Compound & Space group & Case & Theory & Remark & Result & lab value \\
\hline
Sn$_{3}$SiAs$_{4}$S$_{4}$ & P1 & - & r2SCAN+D3(BJ) & - & formation energy -0.26 eV per atom & - \\
Ga$_{4}$Al$_{2}$P$_{3}$Sb$_{3}$ & Cm & In dopant on an Al site (In$_\text{Al}$) (next to 2 P and 2 Sb), 1 in 6 & DD-r2SCANH+SOC & - & calculated widest gap near the Fermi level 1.122 eV; calculated gap between filled and empty levels 1.122 eV & - \\
intermetallic MgCu$_{5}$ & P6/mmm & neutral Mg-site vacancy (V$_\text{Mg}$), 36-atom cell, Cu-rich & hybrid DFT (HSE06) & doubtful: it includes the strain energy of another functional's geometry & formation energy 1.94 eV & - \\
ScHfAu4 & P4/mmm & - & PET-OMAD-S (machine-learned potential) & - & volume 17.9 Å³ per atom & - \\
monoclinic wolframite scandium niobate & - & Au dopant on a Sc site (Au$_\text{Sc}$), 1 in 4 & SOGGA & doubtful & calculated widest gap near the Fermi level 1.551 eV & undoped ScNbO4 (monoclinic wolframite-type, P2/c): band gap 4.8 eV (powder, UV-vis diffuse reflectance) \\
rhombohedral bismuth ferrite & - & Ta dopant on a Fe site (Ta$_\text{Fe}$), 1 in 6 & DFT-PBEsol & doubtful: the cell isn't fully relaxed & substitution energy -3.75 eV & - \\
In$_{5}$BAs$_{6}$ & Pm & - & DFT-PBEsol & - & formation energy -0.02 eV per atom & - \\
Ba$_{4}$LiAg$_{3}$Cu$_{4}$As$_{8}$ & I$\bar{4}$2m & - & DFT (r2SCAN) & - & volume 21.3 Å³ per atom & - \\
thallium cadmium chromium chloride (TlCdCrCl$_{6}$) & P312 & (11$\bar{2}$0)-oriented surface, 9.7 Å film & optB88-vdW & doubtful: it includes the strain energy of another functional's geometry & surface energy 0.37 J/m² & - \\
Ru2PdNiSiGe3 & Cm & - & PET-OMat-S (machine-learned potential) & - & shear modulus (Hill average) 64.40 GPa; Young's modulus (Hill average) 169.6 GPa; highest zone-centre vibration of the computed cell 366.5 cm⁻¹; energy of mixing from Ru2PdNiGe4 and Ru2PdNiSi4 in the Pm structure 7.358 meV/atom; Poisson's ratio (Hill average) 0.317; longitudinal speed of sound in a polycrystal 5.273 km/s & - \\
intermetallic Sc$_{2}$GaSn$_{3}$ & - & (001)-oriented slab, about 8 Å thick (on the ordered crystal's own axes), with Ge for the outermost Sn & hybrid DFT (HSE06) & - & calculated band gap 0.00 eV & - \\
InGa$_{3}$P$_{2}$As$_{2}$ & Pmm2 & neutral P-site vacancy (V$_\text{P}$) (next to 2 Ga and 2 In), 32-atom cell & DFT-PBEsol & doubtful & largest spin moment on one atom 0.059 μB & - \\
HfSnSe$_{2}$Te$_{2}$ & P$\bar{3}$m1 & neutral Sn-on-Hf antisite (Sn$_\text{Hf}$), 24-atom cell, from the pure elements & rev-vdW-DF2 & doubtful: it includes the strain energy of another functional's geometry & formation energy 2.72 eV & - \\
RhAsTe & - & (001) film, about 12 Å thick, with Bi for the outermost As & DFT-PBEsol & - & mean distance to the nearest neighbour 2.500 Å; height between the outermost atoms 11.46 Å; distance from a replaced site to the nearest atom of the rest of the film 2.632 Å & - \\
rhombohedral lanthanum aluminate & R$\bar{3}$c & B dopant on an Al site (B$_\text{Al}$), 1 in 8 & AM05 & doubtful: it includes the strain energy of another functional's geometry & substitution energy 3.85 eV & - \\
intermetallic GaPtAg$_{6}$ & P4/mmm & - & TM & - & density of states within about 0.4 eV of the Fermi level 0.305 states/eV per atom & - \\